First-principles data

Compound  Symmetry  Case  Method  Volume [Å³ per atom]  expt.
NbS  P6_3/mmc, no. 194  started as wurtzite  r²SCAN  18.8  NbS (P-6m2): volume 15.55 Å³/atom (diffraction)